Simulation summary

## LiCaLuF6 [P3], uniaxially strained by -0.8% along [1-100]
MACE-MPA-0 (machine-learned potential) results
volume: 11.5 Å³/atom

## Pb5GeO8 [P-1]
r2SCAN+rVV10 results
median energy of the optical transitions: 5.577 eV

## CuGa2AlO5 [P3m1]
r2SCAN+rVV10 results
density of states within about 0.2 eV of the Fermi level: 0.333 states/eV per atom

## La4MoSbSe2 [P2/m]
SevenNet-l3i5 (machine-learned potential) results
bulk modulus: 49 GPa

## Sn2Ta2O7 [C2/m], +2% biaxial strain parallel to (001)
DFT (r2SCAN) results
calculated band gap: 2.13 eV

## SnPtS3Te [P3m1]
vdW-DF3-opt1 results
remark: doubtful: it includes the strain energy of another functional's geometry
energy of formation: -0.33 eV/atom

## BaPt2Ge [P63/mmc]
DFT-PBEsol results
density of states within about 0.2 eV of the Fermi level: 0.489 states/eV per atom

## K2Sn4SeS7 [P1], +3% biaxial strain in the (010) plane
DFT-PBEsol results
mean electron mass: 0.76 m_e

## YLa3O6 [R-3]
DFT-PBEsol results
energy of formation: -3.47 eV/atom

## 1T-palladium diselenide, uniaxially strained by -2.4% along [0001]
DFT (LDA) results
volume: 18.5 Å³/atom
experimental value: unstrained PdSe2 (Pbca): volume 21.20 Å³/atom (diffraction)

## MgZn5S6 [C222]
DFT (r2SCAN) results
volume: 20.0 Å³/atom

## CSe2 [P42/mnm], at 2 GPa
DFT (r2SCAN) results
calculated smallest direct gap: 2.064 eV

## Mg2RhIn [Cmcm]
DFT (LDA) results
density of states within about 0.2 eV of the Fermi level: 0.438 states/eV per atom

## NbZrW2C4 [P2/m], cell parameters taken from HfZrW2C4
AM05 results
density of states within about 0.2 eV of the Fermi level: 0.367 states/eV per atom

## CuSnSb2 [I-42d]
DFT (r2SCAN) results
volume: 29.5 Å³/atom

## Rb3NbO4 [I-42m], +4.5% equibiaxial strain in (100), other strain components zero
vdW-DF-C09 results
hole mass (harmonic mean over directions): 4.243 m_e
energy relative to the unstrained cell: 19.09 meV/atom
mean in-plane stress, positive in tension: 2.583 GPa

## In3NAsSb [Cm], Cm order with 67% unlike pairs
BEEF-vdW results
density of states within about 0.4 eV of the Fermi level: 0.194 states/eV per atom

## MgAl2GeO6 [P-3m1], -0.8% biaxial strain parallel to (0001)
r2SCAN+D3(BJ) results
volume: 10.3 Å³/atom

## C4Cl3CoO4Ge [R3]
HISS results
calculated smallest direct gap: 5.417 eV

## KBe2F5 [C2]
DFT (r2SCAN) results
volume: 12.8 Å³/atom

## SnNi5 [P-62m]
HLE17 results
density of states within about 0.2 eV of the Fermi level: 0.976 states/eV per atom
spin polarisation near the Fermi level: -28.25 %
largest spin moment on one atom: 0.131 μB

## hexagonal strontium nickelate, +2.4% biaxial strain parallel to (11-20)
hybrid DFT (HSE06) results
lattice constant a: 5.467 Å
lattice constant c: 4.846 Å
density: 5.240 g/cm³
mean distance to the nearest neighbour: 2.020 Å
shortest distance from Ni to its first shell of neighbours: 1.857 Å
longest distance from Ni to its first shell of neighbours: 1.859 Å
experimental value: unstrained SrNiO3 (P63/mmc): a = 5.355, c = 4.86 Å

## Pb3ZnSTe3 [R3m]
DFT (r2SCAN) results
onset of strong absorption (10 per μm): 1.922 eV
reflectance at 589 nm: 33.25 %
refractive index at 589 nm: 3.529
extinction coefficient at 589 nm: 0.798
refractive index at 193 nm: 1.106
extinction coefficient at 193 nm: 1.867

## Mg2GeS4 [Fd-3m]
DFT-PBEsol results
energy of formation: -0.93 eV/atom

## C10H16N4O4 [P21/c]
PET-OMat-S+D3(BJ) (machine-learned potential) results
remark: without LO-TO splitting
top optical phonon: 3128 cm-1

## C4H8CuN2O4 [P21/c], at 4 GPa
rVV10 results
net moment: 0.05 μB/atom

## UTcC2 [Pnma], +1.5% shear strain between [001] and [100]
mBEEF results
density of states within about 0.4 eV of the Fermi level: 1.228 states/eV per atom

## La2Mn3ZnSn4 [P-4m2], cell parameters taken from La2Mn3ZnGe4
DFT-PBEsol results
density of states within about 0.2 eV of the Fermi level: 0.674 states/eV per atom
spin polarisation near the Fermi level: -30.11 %
largest spin moment on one atom: 2.853 μB

## ordered Zn0.375Cd0.625S [Pm]
revPBE0 results
calculated band gap: 3.19 eV

## Ta3TiO8 [I-42m]
DFT (r2SCAN) results
volume: 10.6 Å³/atom

## Ti5Ir [P4/mmm]
DFT (LDA) results
density of states within about 0.2 eV of the Fermi level: 1.300 states/eV per atom

## YAg2Pb2 [I4/mmm]
PET-OMAD-S (machine-learned potential) results
volume: 24.4 Å³/atom